Ta2WPtSi2Ge2 [Pm] by PET-OMat-S (machine-learned potential) => V/N 15.8 Å³ per atom
Bi3Fe4Ta4Sb [P-43m] by rSCAN => V/N 18.1 Å³ per atom
K2BiPb3 [R-3m] by vdW-DF-cx => V/N 35.3 Å³ per atom
SnSi2CGe2 [P3m1] by MACE-MPA-0 (machine-learned potential) => V/N 19.9 Å³ per atom
HfZr2TaO8 [I-42m] by MACE-MPA-0 (machine-learned potential) => V/N 11.4 Å³ per atom
ZnMgO2 [P-4m2] by PBEsol+D3(BJ) => V/N 11.7 Å³ per atom
FeAl3La4O12 [Im-3m] by PET-OMat-S (machine-learned potential) => V/N 11.2 Å³ per atom
SiGe [Pmma] by LDA => V/N 20.9 Å³ per atom
Ru2GeSi [P21] by PET-MAD-S 1.6+D3(BJ) (machine-learned potential) => V/N 13.5 Å³ per atom
Cd5HgS3Te2Se [Pm] by PET-OMAD-S+D3(BJ) (machine-learned potential) => V/N 27.3 Å³ per atom
InSb-I by PBE => V/N 36.6 Å³ per atom [lab value: volume = 34.12 Å³/atom (diffraction)]
rock salt AgCl [Fm-3m] by PBE => V/N 22.0 Å³ per atom [lab value: volume = 21.33 Å³/atom (diffraction)]